Computed values

1. CaCrTeO6 (Cc): r2SCAN+U atomic volume 12.5 Å³ per atom
2. Cr₂Nb₄Si₅ (Ibam): PBEsol atomic volume 14.0 Å³ per atom
3. LiV(HPO4)(PO4) (Pc): r2SCAN+U atomic volume 10.4 Å³ per atom
4. In₄Ba₃O₉ (R32): r2SCAN+rVV10 atomic volume 15.2 Å³ per atom
5. Nb₃Li₄TeO₁₂ (P1): r2SCAN atomic volume 10.6 Å³ per atom
6. Mg₅Te₄S (I4̄m2): HSEsol atomic volume 30.6 Å³ per atom
7. InNi₂Ti₃ (P4/mmm): r2SCAN atomic volume 15.4 Å³ per atom
8. Gd(OH)3 (P63/m): r2SCAN atomic volume 9.0 Å³ per atom [observed: volume 9.00 Å³/atom (diffraction)]
9. Hf2CP (P63/mmc): r2SCAN atomic volume 15.2 Å³ per atom
10. MoPr₆O₁₂ (R3̄): r2SCAN atomic volume 15.6 Å³ per atom
11. Ni₃ScSi₂ (C2/m): r2SCAN atomic volume 13.0 Å³ per atom
12. Ca9Bi3N2 (P-3m1): r2SCAN atomic volume 25.9 Å³ per atom
13. NiCoU (Imma), without spin polarization: r2SCAN atomic volume 13.7 Å³ per atom
14. IrCa₂O₅ (Pnma): r2SCAN atomic volume 12.5 Å³ per atom
15. Ruddlesden–Popper Sn₂Ba₃O₇: HSE06 atomic volume 15.3 Å³ per atom
16. OsBaRb₂O₆ (C2/m): r2SCAN atomic volume 17.6 Å³ per atom